First-principles data

hybrid DFT (HSE06) predicts that a neutral Se vacancy (next to 1 Sb and 2 Ti) in a sheet of TiSbSe4 (36-atom cell, from the pure elements) (remark: doubtful: it includes the strain energy of another functional's geometry) has a formation enthalpy of 0.70 eV.

r2SCAN50 gives hexagonal RbSnBi intermetallic (P63mc) (remark: doubtful) a theoretical widest band gap in the vicinity of the Fermi level of 1.031 eV and a theoretical E_LUMO − E_HOMO of 1.031 eV.

DFT (r2SCAN) predicts that the Ni_Co defect (next to 12 Co) in cubic IrCo7 intermetallic (Fm-3m) (1 in every 28 substituted) has a density of states N(E) averaged over approximately EF ± 0.4 eV of 0.794 states/eV per atom, a spin polarisation in the vicinity of the Fermi level of -64.75 %, a total spin moment per cell of 55.34 Bohr magnetons and a largest on-site spin moment of 1.979 Bohr magnetons.

N12 predicts that the Hf_Yb defect (20-fold site) in monoclinic YbCuAl2 intermetallic (C2/m) (1 in every 9 substituted) (remark: doubtful: it includes the strain energy of another functional's geometry) has a substitutional energy of 1.12 eV.

DFT-PBEsol predicts that the (11-20) face of rhombohedral IrRh2Pt intermetallic (R-3m) (12.2 Å thick layer) has an E_surf of 2.86 J m-2.

DFT-PBEsol gives monoclinic Ta2NiGe (tantalum nickel germanide) (P21/m) a density of states N(E) averaged over approximately EF ± 0.2 eV of 0.746 states/eV per atom, a Voigt–Reuss–Hill shear modulus of 92.30 GPa, a polycrystalline Young's modulus (Hill) of 242.9 GPa, a ν_VRH of 0.316, a polycrystalline longitudinal elastic wave velocity vl of 5.027 km s⁻¹ and a shear sound speed (polycrystalline) of 2.608 km s⁻¹.

optPBE-vdW predicts that tetragonal ScHfZnIn intermetallic (P4mm) has a density of states N(E) averaged over approximately EF ± 0.4 eV of 0.800 states/eV per atom.

SOGGA predicts that S substituting for Se in Sr2Mn2OSe2F2 (I4/mmm) (1 in 8) has a total spin moment per cell of 0.000 Bohr magnetons and a largest on-site spin moment of 4.154 Bohr magnetons.

HISS predicts that the neutral V_Se defect in tetragonal NpOSe (P4/nmm) (24-atom simulation cell) has a total spin moment per cell of 26 Bohr magnetons and a largest on-site spin moment of 3.310 Bohr magnetons.

HSEsol gives trigonal Hg2ZnSTe2(11-20) (P3m1) (6.5 Å thick layer) an EA of 4.11 eV.

r2SCAN+rVV10 predicts that TiCo2Se3 (P21/m) has a total magnetic moment per atom of 0.63 μB per atom.

DFT-PBEsol gives the (110) face of cubic Nb3V intermetallic (Fm-3m) (6.8 Å thick layer) a density of states N(E) averaged over approximately EF ± 0.2 eV of 1.435 states/eV per atom.

DFT (LDA) gives the (100) face of monoclinic rubidium tin trichloride (RbSnCl3) (P21/m) (10.9 Å thick layer) a valence band maximum below the vacuum level of 5.89 eV.

r2SCAN+D3(BJ) gives orthorhombic CuBi intermetallic (Pmma) a lattice parameter along the a axis of 5.113 angstrom, a cell parameter along the b axis of 4.203 angstrom, a lattice parameter c of 7.982 angstrom, a theoretical density of 10.55 g/cc, a nearest-neighbor distance averaged over all atoms of 2.639 angstrom and an average layer-to-layer distance of 7.982 angstrom. In experiments on it, a = 5.189, b = 4.231, c = 7.867 Å (orthorhombic, Co2InTb type, 100 K, Pmma setting, synchrotron powder XRD, on the paper's own axes).

SG4 gives orthorhombic Sr2Ga3 intermetallic (Fdd2) a density of states N(E) averaged over approximately EF ± 0.2 eV of 0.577 states/eV per atom.

hybrid DFT (HSE06) predicts that a (11-20) surface slab of Sc4PdZnGa2 intermetallic (approximately 9 Å thick, {110} in cubic notation, with aluminum replacing the outermost gallium) has a theoretical band gap of 0.00 eV.

r2SCAN-L predicts that the neutral V_Au defect in orthorhombic PdAu2Ag5 intermetallic (Pbam) (32-atom cell, μi = μi(pure element)) (remark: doubtful: it includes the strain energy of another functional's geometry) has a formation enthalpy of 0.93 eV.

r2SCAN+D3(BJ) gives a 2D slab of monoclinic MnS6F2 (C2/m) (N = 2 layers) (remark: not the ground state) a valence band maximum below the vacuum level of 5.51 eV.

DFT-PBEsol predicts that monoclinic CrFe8Ge3 (chromium iron germanide) (C2) (large pair separation) has a density of states N(E) averaged over approximately EF ± 0.4 eV of 0.972 states/eV per atom, a spin polarisation in the vicinity of the Fermi level of -8.18 %, a total spin moment per cell of 32.54 Bohr magnetons and a largest on-site spin moment of 2.134 Bohr magnetons.

r2SCAN+rVV10 gives the neutral V_Au defect in orthorhombic Li7AuN2 (lithium gold nitride) (Cmmm) (40-atom simulation cell) (remark: doubtful: the moment doesn't fit the electron count, so bands are partly filled on this k-mesh) a total spin moment per cell of 0.852 Bohr magnetons and a largest on-site spin moment of 0.021 Bohr magnetons.

DFT (r2SCAN) predicts that tetragonal MgYPt2 intermetallic (P4/mmm) (remark: doubtful: it relaxed to a cell whose proportions differ from the given one's by over 8%) has an incompressibility of 124 GPa.

DFT (r2SCAN) predicts that the Sb_As defect in tetragonal Sc5As4S (I4/m) (1 in every 16 substituted) has a density of states N(E) averaged over approximately EF ± 0.4 eV of 0.241 states/eV per atom.

PBEsol+DMFT predicts that triclinic TaNb3Ir8 intermetallic (P1) has a largest screened d-shell local moment in the paramagnetic phase of 0.084 Bohr magnetons, a maximum equal-time d-shell moment of 1.692 Bohr magnetons and an effective mass enhancement of 1.022.

DFT-PBEsol gives a neutral Cd vacancy in Cs3CdH5 (I4/mcm) (36-atom cell, from the pure elements) a formation enthalpy of 1.24 eV.

DFT (r2SCAN) gives the neutral V_Pd defect in trigonal PdAuSnBi intermetallic (P3m1) (36-atom simulation cell) a mean radial shift ⟨Δr⟩ of the defect's first neighbours (negative if inward) of -0.042 angstrom and a maximum host-atom displacement Δr_max of 0.216 angstrom.

DFT (r2SCAN) gives the Sc_Zr defect in tetragonal CaZrCu2 intermetallic (P4/mmm) (1 in every 8 substituted) a substitutional energy of -0.48 eV.

DFT (LDA) gives L21 ZrAu2In a density of states N(E) averaged over approximately EF ± 0.4 eV of 0.384 states/eV per atom.

DFT (r2SCAN) gives tetragonal Y2Sb (yttrium antimonide) (I4/mmm) an enthalpy of formation of -0.96 eV/atom.

rev-vdW-DF2 gives Ga5BN6 (P-62m) a Voigt–Reuss–Hill shear modulus of 47.49 GPa, a polycrystalline Young's modulus (Hill) of 122.0 GPa and a ν_VRH of 0.285.

DFT (r2SCAN) gives the (101) surface of AcZnAsO (P4/nmm) (7.6 Å film) an EA of 1.50 eV.

HSEsol gives the Sb_S defect in tetragonal UPS (P4/nmm) (25% Sb doping) a total spin moment per cell of 8.202 Bohr magnetons and a largest on-site spin moment of 2.081 Bohr magnetons.

hybrid DFT (HSE06) predicts that a neutral As vacancy (site 3 of 3) in Ga2NAs (Pm) (24-atom cell, from the pure elements) (remark: doubtful: it includes the strain energy of another functional's geometry) has a formation enthalpy of 1.77 eV.